DFT results

Crystal & Space group & Case & measured & Theory & Remark & Work function φ [eV] \\
\hline
layered LiTiO2 (11-20) & - & 5.8 Å thick film & - & r2SCAN meta-GGA & - & 2.7 \\
TaW2 (0 0 1) & #69 & 13.5 Å thick film & - & DFT (PBE) & - & 4.4 \\
NbMoSi4 & Cmmm & (100) surface, 4.6 Å film & - & DFT (PBEsol) & - & 4.5 \\
LaFeSi & P4/nmm & (101) surface, 10.5 Å film & LaFeSi (P4/nmm): work function 3.2 eV (powder) & r2SCAN meta-GGA & doubtful & 3.9 \\
CaSb2 & - & (010) surface slab, thickness: approx. 9 Å & - & HSE06+D3(BJ) & doubtful: this k-mesh is coarse for a metal & 3.9 \\
HfVS4 & #12 & 2D sheet, thickness of 2 layers & - & DFT (PBEsol) & - & 5.9 \\
Ag & - & (10-10) surface slab, ~10 Å thick, outermost Ag replaced by Cu & - & DFT (PBEsol) & - & 4.6 \\
OsPt4 (10-11) & #166 & 9.5 Å thick film & - & r2SCAN meta-GGA & - & 5.5 \\
FeSi-type ZrSb (0 0 1) & - & 5.6 Å thick film & - & DFT (PBEsol) & - & 4.5 \\
Pt2Al3 & - & (10-10) surface slab, ~11 Å thick, outermost Al replaced by Ga & - & DFT (PBEsol) & - & 4.8 \\
W2Ni (1 0 1) & #139 & 8.9 Å thick film & - & DFT (PBEsol) & - & 4.1 \\
Li4Mg2AuGa (11-20) & #160 & 11.5 Å thick film & - & RPBE+D3 & - & 3.7 \\
alpha-MnTe (11-20) & - & 4.2 Å thick film & MnTe (P63/mmc): work function 5.14 eV (film, UPS) & DFT-LDA & not the ground state & 5.0 \\
NiSi2 (1 1 0) & #225 & 17.3 Å thick film & NiSi2 (Fm-3m): work function 5.03 eV & DFT (PBEsol) & - & 4.7 \\
PdNi (11-20) & #166 & 6.7 Å thick film & - & DFT (PBE) & - & 4.5 \\
Li2AuGa (1 1 0) & #216 & 10.9 Å thick film & - & PBE+rVV10L & - & 3.9 \\